formula & space group & case & functional & remark & atomic volume [Å³ per atom] & experiment \\
\hline
BaTaNbO$_6$ & No. 8 & +1.5% uniaxial strain along [001] & DFT-LDA & - & 15.2 & - \\
LuPb & Cmcm & - & r2SCAN meta-GGA & - & 27.4 & - \\
CrHfWN3 & P3m1 & - & PET-OMat-S (machine-learned potential) & - & 10.3 & - \\
CdHgSeTe & No. 6 & +0.8% uniaxial strain along [001] & MACE-MPA-0 (machine-learned potential) & - & 33.8 & - \\
Ba$_3$SrTaNbSe$_9$ & No. 156 & - & r2SCAN meta-GGA & - & 31.4 & - \\
RbLiCdO$_2$ & No. 12 & - & DFT (PBEsol) & - & 16.0 & - \\
LaAlF$_6$ & No. 225 & - & AM05 & - & 18.0 & - \\
ordered Ga$_{0.75}$Al$_{0.25}$N & No. 215 & - & DFT (PBEsol) & - & 11.2 & - \\
Cu2CdTiS4 & I-42m & - & DFT (PBEsol) & - & 19.5 & - \\
Al$_4$CN$_2$O & No. 121 & at 9 GPa & optB88-vdW & - & 10.7 & - \\
K$_2$TlAsBr$_6$ & No. 146 & - & DFT (PBEsol) & - & 35.0 & - \\
BiCuO$_4$ & No. 65 & +1% biaxial strain in the (001) plane & HISS & doubtful: it relaxed to a cell whose proportions differ from the given one's by over 8% & 11.2 & - \\
RbLiZrF$_6$ & No. 149 & - & PET-MAD-S 1.6 (machine-learned potential) & - & 17.1 & - \\
TiAuCuZn & No. 216 & - & HSE06 hybrid DFT & - & 14.9 & - \\
AlSCl & R3m & - & vdW-DF3-opt1 & - & 22.8 & - \\
MgPdZn$_2$ & No. 139 & - & DFT-LDA & - & 14.0 & - \\
Cd$_3$SeTe$_2$ & No. 156 & - & PET-OMat-S (machine-learned potential) & - & 34.1 & - \\
KNbO$_2$ & No. 160 & - & DFT (PBEsol) & - & 12.5 & - \\
LaNiRuSn$_2$ & No. 119 & - & TM & - & 21.1 & - \\
InGaAl2P4 & Amm2 & - & HSEsol & - & 21.3 & - \\
TaPt$_2$ & No. 139 & - & DFT-LDA & - & 15.7 & TaPt2 (Cmcm): volume = 15.90 Å³/atom (diffraction) \\
Ga$_2$AlP$_2$Sb & No. 119 & - & PBEsol+D3(BJ) & - & 22.5 & - \\
Pt2Al3 & P-3m1 & - & r2SCAN+rVV10 & - & 15.8 & - \\
TaNbTi$_2$C$_2$ & No. 156 & - & r2SCAN meta-GGA & - & 13.5 & - \\